rhombohedral Hg1 S2 Te3 Zn4 [R3m], biaxially strained by -0.5% in the (0001) plane / Stillinger-Weber (force field) / volume: 25.6 A^3/atom
TiNbSb [Pnma] / MS0 / volume: 19.0 A^3/atom
Ga2TeSe [P-6m2], P-6m2 order with 33% unlike pairs / r2SCAN+D3(BJ) / volume: 27.3 A^3/atom
tetragonal Cu1 Mo8 [I4/mmm] / GGA-PBEsol / volume: 15.0 A^3/atom
antiperovskite La3InN, biaxially strained by +4.5% in the (001) plane / AM05 / volume: 28.3 A^3/atom [expt.: unstrained La3InN (Pm-3m): volume = 26.96 Å³/atom (diffraction)]
tetragonal Al5 Nb1 Rh1 Ru5 [I-4m2] / GGA-PBEsol / volume: 13.6 A^3/atom
tetragonal B4 Cr1 Cu1 Nb4 [P4/m] / PET-OMat-S (machine-learned potential) / volume: 11.6 A^3/atom
hexagonal Fe1 S1 [P63/mmc] / HSEsol (remark: doubtful: a missing or small moment may come from starting with too little spin, or none) / volume: 12.6 A^3/atom [expt.: Fe1 S1 (P-62c): volume = 15.10 Å³/atom (diffraction)]